SnBiInSe4, sheet by HSE03 (remark: doubtful) => E_vac − E_CBM 4.96 eV
Ge3Si (P3m1, #156) by PBE0 => calculated minimum direct band gap 1.391 eV
HfW5N6 (P-31m, #162) by r²SCAN => ΔEf -0.47 eV atom⁻¹
Ge2Sb2S2Te3 (Cm, #8), at 6 GPa by GGA-PBE => cell volume per atom 25.5 Å3/atom
Zn2SSe (P3m1, #156) by LDA (VWN) => me* 0.12 m0
SnGe3Si2N8 (Pm, #6) by GGA-PBEsol => calculated electronic band gap 2.14 eV
NaInO2 (sodium indate) (R-3m, #166), +2.4% biaxial strain in the (0001) plane, other dimensions held by GGA-PBE (remark: without LO-TO splitting) => highest-frequency Γ mode without LO–TO splitting 437 cm⁻¹
PbGeTi2O6 (I4mm, #107) by GW (G0W0 from PBE) => calculated electronic band gap 2.81 eV
AuBr (aurous bromide) (I41/amd, #141) by AM05 => calculated electronic band gap 2.14 eV
AgCd2AlS4 (Pmn21, #31), +3% biaxial strain in the (001) plane by GGA-PBE (remark: doubtful: it includes the strain energy of another functional's geometry) => strain energy -4.779 meV/atom
Ni4SiGe3 (Pm, #6), +2% uniaxial strain along [010] by r²SCAN => cell volume per atom 13.0 Å3/atom
β-trisilicon tetranitride (P63/m, #176), +0.75% biaxial strain in the (11-20) plane by GFN1-xTB (tight binding) => cell volume per atom 11.4 Å3/atom [experimental value: unstrained Si3N4 (P63/m): volume 10.42 Å³/atom (diffraction)]
As6SSe4Te4, two-dimensional crystal by LAK (remark: doubtful) => E_vac − E_VBM 5.32 eV
MgZnO2 (R-3m, #166), -2% biaxial strain in the (0001) plane by RPBE => cell volume per atom 9.9 Å3/atom
Cu2FCl (P4/mmm, #123) by GGA-PBEsol => ΔEf -0.51 eV atom⁻¹
cubic potassium tetrahydridoborate (F-43m, #216), -1% uniaxial strain along [110] by r²SCAN => calculated electronic band gap 6.53 eV
Co3Nb4O12F2 (R-3m, #166) by PBE+U => calculated E_CBM − E_VBM over the mesh k-points only (may exceed the true Eg, taken as 0 if below 0.1 eV) 1.85 eV
CrZn2Te3 (Imm2, #44), at 1.5 GPa by SevenNet-0 (machine-learned potential) => cell volume per atom 28.9 Å3/atom
NaLiCl2 (P4/mmm, #123) by DFT-LDA => calculated electronic band gap 5.55 eV
NbN (Fm-3m) by GGA-PBE => cell volume per atom 10.8 Å3/atom [experimental value: volume 10.52 Å³/atom (diffraction)]
cubic Laves phase MgZn2 by PET-MAD-S 1.6 (machine-learned potential) (remark: without LO-TO splitting) => highest-frequency Γ mode without LO–TO splitting 278 cm⁻¹
Ca3Pb (Pm-3m, #221), +2% biaxial strain in the (110) plane, other dimensions held by r²SCAN => strain energy 5.710 meV/atom, half-trace of the in-plane stress tensor (compression negative) 1.430 GPa
Mg3Zn5Te8 (Pm) by GGA-PBEsol => cell volume per atom 29.9 Å3/atom
tetragonal diruthenium trisilicide by PET-MAD-S 1.6 (machine-learned potential) => ΔEf -0.60 eV atom⁻¹